First-principles data

Crystal, Symmetry, Case, observed, Theory, Remark, Result
zinc-blende SiC, -, "neutral V_C defect, 54-atom cell", "undoped SiC (3C, zincblende, F-43m): band gap 2.4 eV (298 K)", DFT-PBE, -, calculated largest Eg near the Fermi energy 1.445 eV; calculated E_gap (HOMO-LUMO) 0.000 eV
Ga5P2Sb3, Imm2, -, "GaP0.40Sb0.60 (alloy, zinc blende, F-43m): band gap 1.04 eV (film, 300 K, spectroscopic ellipsometry)", DFT (LDA), -, calculated band gap Eg 0.00 eV
BiCdS2Cl(001) surface, Pnma, 18.8 Å film, -, DFT (LDA), -, EA 4.38 eV
GeSi2O6, C222, -, -, DFT-PBEsol, -, unit-cell edge length a 5.140 angstrom; b lattice parameter 9.043 angstrom; c-axis length 5.664 angstrom; D_calc 2.836 g/cm^3; ⟨dNN⟩ 1.629 angstrom; mean bond length at the Ge site for 4-fold coordination 1.733 angstrom
Hg3ZnNa4As4, I-42m, -, -, PET-OMat-S (machine-learned potential), -, ω_max(Γ) of the simulation cell 168.8 cm-1; ΔH_mix relative to NaZnAs (P4/nmm) and NaHgAs (P4/nmm) 9.051 meV/atom
Zr3S4Se2, -, two-dimensional crystal, -, DFT-PBEsol, -, EA 5.28 eV
VNbTi2Ge8, C222, -, -, DFT-r2SCAN, -, mean atomic volume 15.6 A^3/atom
GeSi5N8, Pm, "neutral Li_i defect, 28-atom cell, from the pure elements", -, DFT-PBE, doubtful: it includes the strain energy of another functional's geometry, formation energy 2.03 eV
NdK3P2O8, P2_1/m, "neutral V_O defect (site 6 of 6), 28-atom cell", -, DFT-PBEsol, -, average outward displacement of the defect's nearest neighbors -0.135 angstrom; maximum change in position of a host atom 0.194 angstrom
Al2PSb, Cm, -, -, PET-MAD-S 1.6+D3(BJ) (machine-learned potential), -, K0 64 GPa
Cd8Zn3HgS2Se10, P1, "As substituting for Se (site 4 of 10), 1 in 10", -, DFT-PBE, -, substitutional energy 1.73 eV
GaN, -, -, volume 11.52 Å³/atom (diffraction), PW91, -, mean atomic volume 12.1 A^3/atom
SnGeSi2O8, P1, -, -, DFT-PBEsol, -, D_calc 3.407 g/cm^3; ⟨dNN⟩ 1.694 angstrom; b lattice parameter 5.017 angstrom; c-axis length 7.298 angstrom; mean bond length at the Sn site for 4-fold coordination 1.948 angstrom
Fe3Co, P4/mmm, -, -, DFT-PBE, -, spin polarization ratio near the Fermi energy -13.36 %; maximum local spin moment 2.668 Bohr magnetons
HgZnTe2(11-20) surface, R3m, 9.1 Å film, -, DFT-PBE, -, EA 4.10 eV
Sn2Ge3Si7, P3m1, "Bi_Sn defect (next to 4 Si), 1 in 6", -, DFT-r2SCAN, -, DOS near EF (about ±0.4 eV) 0.178 states/eV per atom